DFT results

According to r2SCAN, CaSn2S3 (P-3m1) has a calculated band gap of 0.68 eV.
At the PBEsol level, inverse Heusler Mn2CoGe (F-43m) (remark: doubtful) shows a lattice constant a of 5.650 Å, a density of 8.890 g/cm³, a mean distance to the nearest neighbour of 2.447 Å and a mean distance from Co to its 8 nearest neighbours of 2.447 Å. In the lab, it shows a = 5.8 Å (polycrystal, powder XRD).